| Crystal | Symmetry | System | Theory | Remark | Ionization energy [eV] | experimental value |
|---|---|---|---|---|---|---|
| SiSn | Pnnm | (100) surface, 12.0 Å film, hydrogen-capped | HSEsol | - | 5.2 | - |
| BaTiF₆ (barium fluorotitanate) | #166 | (112̄0)-oriented surface, 14.8 Å film | HSE06 | - | 10.7 | - |
| KAuSe | Cmcm | (100) surface, 9.7 Å film | optPBE-vdW | - | 4.5 | - |
| (010)-oriented ordered Si₀.₅Ge₀.₅O₂ surface | #65 | 6.1 Å film | PBEsol+D3(BJ) | - | 8.0 | - |
| In3AlAs4 | P3m1 | (11-20) surface, 6.3 Å film | r2SCAN+rVV10 | - | 5.5 | - |
| ordered MoSe₁.₅Te₀.₅ | - | sheet | HSEsol | doubtful | 5.9 | - |
| Cu₂SnS₃ (dicopper tin trisulfide) | #36 | (100)-oriented surface, 17.0 Å film | MS1 | - | 4.8 | Cu2SnS3 (Cc): ionisation energy = 5.18 eV (powder, photoemission yield spectroscopy) |
| Pb2O3 | Pnma | (001) surface, 5.9 Å film | HSE06 | - | 5.9 | - |
| Zr4S5SeTe2 | Pm | sheet, 1 layer | mBEEF | - | 5.5 | - |
| Cs2AuBr7 | I4/mmm | (100) surface, 15.9 Å film | sX-LDA | - | 7.1 | - |
| (100)-oriented Ca₂HfO₄ surface | #55 | 11.4 Å film | PBEsol | - | 5.7 | - |
| (112̄0)-oriented ordered Mg₀.₅Cd₀.₅Se₀.₅Te₀.₅ surface | #160 | 11.0 Å film | HSE06 | - | 6.0 | - |
| Sr₂SeBr₂ | - | chlorine substituting for bromine in a sheet, 1 in 14 | PBEsol | doubtful | 6.7 | - |
| (010)-oriented Rb₂ZrCl₄Br₂ surface | #12 | 3.6 Å film | optPBE-vdW | - | 6.9 | - |
| (010)-oriented β-SrHN surface | - | 7.8 Å film | LDA | - | 2.9 | - |
| MgZnO2 | I41/amd | (001) surface, 6.4 Å film | HSEsol | - | 5.5 | - |